Task: estimate the r2SCAN result for rhombohedral NdAlO3.
Answer: volume 10.6 Å³/atom
Measurements on NdAlO3 (R-3c) find a volume of 10.69 Å³/atom (diffraction).

Q: What does r2SCAN give for the Y-Ir-Ag compound Y4IrAg [F-43m]?
A: The volume is 25.7 Å³/atom.

Q: What does r2SCAN give for InNb3N4 [Pm-3m]?
A: The share of sunlight that a flat surface absorbs is 23 %, the transmittance of daylight through a film 10 nm thick is 55 %, the plasmonic quality −ε1/ε2 at 633 nm is 2.89, the reflectance at 633 nm is 85 %, the mean ε2 of the transitions between bands from 800 to 2500 nm is 38.2 and the mean absorption of a small sphere in water from 700 to 1350 nm is 1.85 μm² per μm³.

Q: What does r²SCAN+U give for BaMnF4 [Cmc21]?
A: The calculated band gap is 4.17 eV.

Task: estimate the r²SCAN+rVV10 result for ordered CdSe0.8S0.2 [Imm2].
Answer: density 5.46 g/cm³, energy above competing phases 3 meV/atom and cohesive energy 2.79 eV/atom

Q: What does HSE06 give for the copper nickel fluoride CuNiF6 [R-3]?
A: The calculated least direct gap is 1.66 eV.

Q: What does r²SCAN+rVV10 give for the indium gallium telluride InGaTe [P3m1]?
A: The magnetic moment is 0.00 μB/atom.

Q: What does r²SCAN+rVV10 give for the gadolinium telluride Gd4Te7 [P2]?
A: The formation energy is -1.51 eV/atom.

Q: What does r2SCAN give for double perovskite Sr2GdRuO6?
A: The formation energy is -2.70 eV/atom.

Task: estimate the HSE06 result for Sr2Ca(PO4)2 [R-3m].
Answer: magnetic moment 0.00 μB/atom

Q: What does r2SCAN give for the (10-14) face of iridium oxide IrO3 [R-3c]?
A: The work function is 6.99 eV.

Task: estimate the Boltzmann equation in r²SCAN result for the mercury cadmium selenide Hg2CdSe3 [Cc] (remark: without scattering by electrons).
Answer: ratio of the best direction's lattice thermal conductivity to the worst's at 300 K by the Boltzmann equation in r2SCAN 1.15, lattice thermal conductivity in its worst direction at 300 K by the Boltzmann equation in r2SCAN 0.44 W/(m K), mean lattice thermal conductivity at 300 K by the Boltzmann equation in r2SCAN 0.48 W/(m K) and mean lattice thermal conductivity in r2SCAN at 300 K in grains of 20 nm 0.31 W/(m K)